DFT results

We ran r2SCAN+rVV10 on CdZn4Te5 (P3m1) (+2% biaxial strain in the (0001) plane) and found that its mean atomic volume is 30.2 Å^3/atom.
We ran r²SCAN on Zr3TaC2N2 (R-3m) (-1.5% biaxial strain in the (0001) plane) and found that its mean atomic volume is 11.8 Å^3/atom.
We ran HSE on Al2Mo3V6Zn (#71) and found that its mean atomic volume is 13.9 Å^3/atom.
When Ba2IrZnN (P4/mmm) (+1% uniaxial strain along [110]) is calculated with GGA-PBEsol, the mean atomic volume is 24.4 Å^3/atom.
When SnSiO4 (P2/c) is calculated with GGA-PBEsol, the mean atomic volume is 9.7 Å^3/atom.
Measurements on unstrained V3Si (Pm-3n) find a volume of 13.30 Å³/atom (diffraction). When A15 trivanadium silicide (#223) (+0.8% strain applied along the [111] axis) is calculated with MACE-MPA-0 (machine-learned potential), the mean atomic volume is 12.7 Å^3/atom.
When LaO4Y (#1) is calculated with r²SCAN, the mean atomic volume is 14.2 Å^3/atom.
When CuAgGa4As2Te4 (C222) is calculated with PET-OMat-S (machine-learned potential), the mean atomic volume is 27.8 Å^3/atom.
When GaHLi (#166) is calculated with GGA-PBEsol, the mean atomic volume is 13.8 Å^3/atom.
When Se2Te (#12) is calculated with HSE06+D3(BJ) (remark: doubtful: it relaxed to a cell whose proportions differ from the given one's by over 8%), the mean atomic volume is 25.7 Å^3/atom.
We ran r2SCAN+D3(BJ) on Sc3HF2Br3I3 (Cm) and found that its mean atomic volume is 22.7 Å^3/atom.
When Ni2PtSi4 (#166) (at 3 gigapascals) is calculated with r²SCAN, the mean atomic volume is 13.3 Å^3/atom.
When BaCu2P4 (#139) is calculated with HSE, the mean atomic volume is 19.1 Å^3/atom.
When ordered PtSi0.5Ge1.5 (#224) is calculated with rMS-RPBEl, the mean atomic volume is 17.6 Å^3/atom.
When NbTaMo4 (P3m1) is calculated with PET-MAD-S 1.6 (machine-learned potential), the mean atomic volume is 16.4 Å^3/atom.
When MgHgTe2 (I-42d) is calculated with PET-OMat-S (machine-learned potential), the mean atomic volume is 35.6 Å^3/atom.
When Hg3S3TeZn (#6) is calculated with rMS-RPBEl, the mean atomic volume is 27.1 Å^3/atom.
We ran rVV10 on NiO4Pt (#10) and found that its mean atomic volume is 11.1 Å^3/atom.
We ran r2SCAN+rVV10 on Ag2PdSn4 (#166) and found that its mean atomic volume is 22.8 Å^3/atom.
We ran MACE-MPA-0+D3(BJ) (machine-learned potential) on Br4CdCs2I2Mg (#139) and found that its mean atomic volume is 35.5 Å^3/atom.
We ran LAK on IrPt (#141) and found that its mean atomic volume is 15.3 Å^3/atom.
We ran rVV10 on PoSe8Te3 (#10) and found that its mean atomic volume is 29.0 Å^3/atom.
We ran vdW-DF-cx on Cd4S2SeTe (#160) and found that its mean atomic volume is 28.1 Å^3/atom.
In the lab, Na3PS4 (P-421c) shows a volume of 21.44 Å³/atom (300 K, diffraction). We ran HSE on sodium tetrathiophosphate (#31) and found that its mean atomic volume is 26.1 Å^3/atom.
When CsKAgSb (P21/m) is calculated with rev-vdW-DF2, the mean atomic volume is 37.9 Å^3/atom.
When Ga2Hf2La (#139) is calculated with PET-OMat-S (machine-learned potential), the mean atomic volume is 23.4 Å^3/atom.
When Ca4N2HI (R-3m) is calculated with GGA-PBEsol, the mean atomic volume is 18.7 Å^3/atom.
We ran GGA-PBEsol on CoMnTe (#216) and found that its mean atomic volume is 16.0 Å^3/atom.
Measurements on AlTaO4 (C2/m) find a volume of 11.73 Å³/atom (diffraction). We ran r²SCAN on AlTaO4 (I41/a) and found that its mean atomic volume is 9.6 Å^3/atom.
We ran HSE on AlGaN3Sc (#107) ((110) in-plane biaxial strain of +4.5%) and found that its mean atomic volume is 10.3 Å^3/atom.
When N3Sc2Zr (#71) (-1.5% strain applied along the [010] axis) is calculated with r²SCAN, the mean atomic volume is 11.5 Å^3/atom.
Experimentally, unstrained AuSn4 (Aea2) has a volume of 24.84 Å³/atom (diffraction). When eta-AuSn4 (#68) (+1.5% strain applied along the [100] axis) is calculated with HSE, the mean atomic volume is 25.5 Å^3/atom.